At the DFT (LDA) level, Pd4SiGe3 (Pm) shows a cell volume per atom of 15.3 Å³ per atom. At the DFT-PBE level, ScAl5N6 (R32) shows a cell volume per atom of 10.5 Å³ per atom. According to DFT-PBE, Al2GaP3 (Cc) (+2.4% biaxial strain parallel to (010)) has a cell volume per atom of 21.6 Å³ per atom. At the DFT-PBE level, AlGa3N4 (Pm) shows a cell volume per atom of 11.5 Å³ per atom. In the lab, unstrained TiBaO3 (Amm2) shows a volume of 12.87 Å³/atom (diffraction). At the rigid-ion Morse (force field) level, orthorhombic perovskite TiBaO3 (+1% biaxial strain parallel to (010)) (remark: doubtful) shows a cell volume per atom of 13.0 Å³ per atom. At the DFT-PBEsol level, CuKH2O2 (C2) (at a pressure of 5 GPa) shows a cell volume per atom of 11.2 Å³ per atom. According to PBE+U, WGdBa2O6 (I4/mmm) has a cell volume per atom of 15.8 Å³ per atom. According to PET-OMat-S (machine-learned potential), CuBaP (P63/mmc) (under uniaxial strain of -0.5% in the [0001] direction) has a cell volume per atom of 23.7 Å³ per atom. According to DFT-PBE, Zn2CdS3 (Imm2) (+1% biaxial strain parallel to (100)) has a cell volume per atom of 22.2 Å³ per atom. As measured, BN (F-43m) has a volume of 5.91 Å³/atom (diffraction). At the SCAN level, wurtzite BN shows a cell volume per atom of 5.9 Å³ per atom. At the DFT-PBE level, Li7InO4 (C2/m) shows a cell volume per atom of 13.2 Å³ per atom. According to DFT-PBEsol, Al2FeCrGe2 (P-4m2) (+1% biaxial strain parallel to (100)) has a cell volume per atom of 14.7 Å³ per atom. According to DFT-PBE, Al5Cu2Ni3 (P4/mmm) (under uniaxial strain of +3% in the [110] direction) has a cell volume per atom of 12.7 Å³ per atom. At the MACE-MPA-0 (machine-learned potential) level, TiGe (F-43m) shows a cell volume per atom of 25.8 Å³ per atom. In the lab, PbAu2 (Fd-3m) shows a volume of 20.75 Å³/atom (diffraction). According to DFT (LDA), hunchunite (PbAu2) has a cell volume per atom of 20.6 Å³ per atom. At the rev-vdW-DF2 level, CuMgO2 (P4mm) (at a pressure of 8 GPa) shows a cell volume per atom of 10.7 Å³ per atom.